vdW-DF-cx predicts that a (100) film of TaMo (about 10 Å thick) has a work function of 4.1 eV.
LDA predicts that a substitutional P impurity at the Se site in ordered Cd$_{0.5}$Hg$_{0.5}$S$_{0.5}$Se$_{0.5}$ [P3m1, No. 156] (1 out of 9) has a substitution energy of 1.8 eV.
PBEsol predicts that Sb4As2PNF2 [Cm] (remark: doubtful: the gap is so narrow that the bands may be crossed or inverted) has a computed band gap E$_{g}$ of 0.1 eV.
PBE predicts that a (100)-oriented Ga$_{6}$P$_{5}$As surface [C2, No. 5] (17.6 Å thick film) has a mean nearest-neighbor separation of 2.379 Å, a slab thickness d between the centres of the outermost atoms of 16.12 Å and a shortest nearest-neighbor distance of 2.349 Å.
LAK gives the (110) surface of zinc-blende GaP [F-43m] (9.6 Å film) a valence band maximum below the vacuum level of 5.7 eV. Measurements on it find an ionisation energy of 6.01 eV ((110) face).
HSE06@PBE predicts that the (001) surface of zabuyelite (Li2CO3) [C2/c] (11.5 Å film) has a computed band gap E$_{g}$ of 6.8 eV. Experimentally, bulk Li2CO3 (C2/c) has an optical gap of 7.5 eV (roughly, between 7.1 and 7.6 eV by the onset's assumed shape, at 295 K, by reflection electron energy loss spectroscopy).
LDA predicts that a neutral O vacancy (site 5 of 6) in barium strontium titanium oxide Ba$_{2}$SrTi$_{3}$O$_{9}$ [Pmm2, No. 25] (30-atom supercell) (remark: doubtful: the moment doesn't fit the electron count, so bands are partly filled on this k-mesh) has a computed widest DOS gap near the Fermi level E$_{F}$ of 2.039 eV and a computed energy gap between occupied and unoccupied states of 0.000 eV.
LDA predicts that ordered HgSe$_{0.5}$S$_{0.5}$ [P$\bar{4}$m2, No. 115] (remark: doubtful) has an isotropic shear modulus μ (Hill approximation) of 13.38 GPa, a Hill-averaged Young's modulus of 37.45 GPa, a Poisson's ratio from the Hill-averaged bulk and shear moduli of 0.399, an isotropic aggregate V$_{P}$ of 3.151 km s⁻¹, an isotropic aggregate V$_{S}$ of 1.291 km s⁻¹ and a Debye temperature from elastic constants of 145.9 K.
PBE gives the (0001) surface of Mo3Sn [P63/mmc] (4.7 Å film) (remark: doubtful: it includes the strain energy of another functional's geometry) a surface energy γ of 1.4 J/m^2.
LDA predicts that the (0001) face of magnesium (Mg) [R$\bar{3}$m, No. 166] (13.1 Å thick film) has a surface energy γ of 0.7 J/m^2. Measurements on Mg (P63/mmc) find a mean surface energy of 0.79 J/m².
LDA predicts that the nickel zinc germanide Ni$_{3}$Zn$_{3}$Ge$_{2}$ [Pmm2, No. 25] (remark: doubtful: it includes the strain energy of another functional's geometry) has a heat of formation of -0.1 eV atom⁻¹.
PBE gives Ru$_{2}$Ni intermetallic [P$\bar{3}$m1, No. 164] a density of states within about 0.4 eV of the Fermi energy of 1.366 states/eV per atom.
SevenNet-l3i5 (machine-learned potential) gives the (11-20) surface of Ga3PAs2 [P3m1] (7.9 Å film) a surface energy γ of 0.6 J/m^2.
PBE+D3(BJ) predicts that an atomically thin sheet of Hf$_{3}$S$_{5}$Se [Cm, No. 8] (1-layer) has a computed band gap E$_{g}$ of 1.0 eV. Experiment gives bulk Hf3S5Se (alloy, P-3m1) a band gap of 1.73 eV (300 K, optical absorption edge).
PBE+D3(BJ) gives bismuth telluride (Bi$_{2}$Te$_{3}$) [R$\bar{3}$m, No. 166] a unit-cell edge length a of 4.392 Å, a lattice parameter c of 30.22 Å, a calculated density of 7.900 g/cc, a mean nearest-neighbor separation of 3.106 Å and an average interlayer distance d of 10.07 Å. As measured, it has a = 4.383, c = 30.487 Å (tellurobismuthite, hexagonal axes) and a density of 7.856 g/cm³.
PBEsol predicts that titanium dioxide (TiO$_{2}$) [P6$_{3}$/mmc, No. 194] has an ε$_{s}$ of 7. In experiments on TiO2 (phase not stated), the static permittivity is 100 (typical value).
r²SCAN gives the magnesium molybdenum oxide Mg$_{2}$Mo$_{3}$O$_{8}$ [P6$_{3}$mc, No. 186] (remark: doubtful: it includes the strain energy of another functional's geometry) a heat of formation of -2.4 eV atom⁻¹.
PBEsol gives a (0001) film of NbC (about 9 Å thick) a work function of 3.7 eV.
AM05 predicts that a neutral Ge self-interstitial in Ge$_{7}$Si$_{5}$ [Cm, No. 8] (Ge-rich case, periodic cell with 36 atoms) (remark: doubtful: it includes the strain energy of another functional's geometry) has a formation enthalpy of 3.2 eV.
PBEsol predicts that a (0001)-oriented corundum-type indium oxide surface [R$\bar{3}$c, No. 167] (7.3 Å thick film) has a mean nearest-neighbor separation of 2.064 Å, a slab thickness d between the centres of the outermost atoms of 4.900 Å and a shortest nearest-neighbor distance of 1.988 Å.
PBEsol gives a (010)-oriented Ge$_{2}$N$_{2}$O surface [Cmc2$_{1}$, No. 36] (8.7 Å thick film) a surface energy γ of 1.6 J/m^2.
PBE gives an atomically thin sheet of 3R-tantalum disulfide (N = 3 layers) a work function of 6.0 eV. Experiment gives TaS2 (P63/mmc) a work function of 5.6 eV.
WC predicts that Au$_{3}$Cu intermetallic [Pm$\bar{3}$m, No. 221] has a Fermi-surface average of v$_{F}$ of 8.228 10⁵ m/s.
MACE-MPA-0 (machine-learned potential) gives the (110) surface of PtNiSi2 [P4mm] (9.2 Å film) a surface energy γ of 0.9 J/m^2.
PBE gives the hafnium zirconium nitride HfZr$_{2}$N$_{3}$ [Immm, No. 71] a density of states within about 0.2 eV of the Fermi energy of 0.308 states/eV per atom.
PBE predicts that the (11$\bar{2}$0) face of copper zinc selenide CuZnSe$_{2}$ [R3m, No. 160] (7.9 Å thick film) has a density of states within about 0.2 eV of the Fermi energy of 0.602 states/eV per atom.
PET-OMat-S (machine-learned potential) predicts that the (100) face of Ni$_{3}$Fe intermetallic [Pmmn, No. 59] (4.0 Å thick film) has a surface energy γ of 2.0 J/m^2.
SevenNet-l3i5 (machine-learned potential) gives a neutral Ni vacancy in NiCo$_{3}$GeSi$_{3}$ [R3, No. 146] (supercell size: 32 atoms, reference: pure elements) a formation enthalpy of 0.9 eV.
PET-OMat-S (machine-learned potential) predicts that the zirconium platinum palladium silicide Zr$_{4}$PtPd$_{3}$Si$_{4}$ [Pm, No. 6] has a heat of formation of -1.0 eV atom⁻¹.
MACE-MPA-0 (machine-learned potential) predicts that B2Nb2S7O [Cm] has a heat of formation of -0.7 eV atom⁻¹.
PBE+D3(BJ) predicts that BiSbSeTe$_{2}$ [Pm, No. 6] has an average interlayer distance d of 9.785 Å.
r²SCAN gives Cl substituting for S in ZrSiS [P4/nmm] (1 in 8) a substitution energy of 0.7 eV.